DFT results

1. anti-Ruddlesden-Popper Ca4Sb2O in I4/mmm: HSE06@PBE calculated Eg^dir 2.002 eV
2. tetragonal ScNbO4 (scandium niobate) in P-4m2: LDA calculated bandgap 1.87 eV [measured: ScNbO4 (P2/c): optical gap 4.8 eV (from a fit with excitons, not a Tauc plot, at room temperature, by diffuse reflectance, on a powder)]
3. trigonal Ga3AsSb2 in P3m1: LDA ΔHf -0.17 eV atom⁻¹
4. ZnSnAsSb in R3m, +1% uniaxial strain along [1-100]: PBEsol E(ε) − E(0) 0.620 meV atom⁻¹, uniaxial stress σ (positive in tension) 0.725 GPa